SSe5Sn3 (P3m1), uniaxial strain ε = -1.5% along [0001]
functional: HSEsol
calculated minimum direct band gap: 1.379 eV
measured: unstrained SSe5Sn3 (alloy, P-3m1): optical gap 1.41 eV (300 K, piezoreflectance)

AlLaNbO6Pb (I-4m2)
functional: r2SCAN+rVV10
remark: doubtful
density of states within about 0.4 eV of the Fermi energy: 0.386 states/eV per atom

B2NP (P-6m2)
functional: rVV10
remark: doubtful
elastic stiffness constant C44: 6.86 GPa
isotropic Poisson ratio (VRH): 0.308

ordered Ta0.5Nb0.5SbO5 (Pm), (001) in-plane biaxial strain of -2.4%
functional: DFT (PBEsol)
maximum distance from Nb to its first-shell neighbors: 2.153 Å
out-of-plane strain ε⊥ for the (001) orientation: 0.981 %

BaCd2P2 (P-3m1)
functional: PBE0@PBE
calculated minimum direct band gap: 2.005 eV
measured: band gap 1.46 eV (powder, photoluminescence)

TaNbP2 (P-6)
functional: r2SCAN+rVV10+SOC
density of states within about 0.4 eV of the Fermi energy: 0.370 states/eV per atom

Ge5Mn3Y2 (Ibam)
functional: DFT (PBE)
lattice constant a: 9.742 Å
b-axis length: 12.39 Å
length of lattice vector c: 5.636 Å

B6N5P (Cm)
functional: DFT (r2SCAN)
electron effective mass m*: 0.44 m₀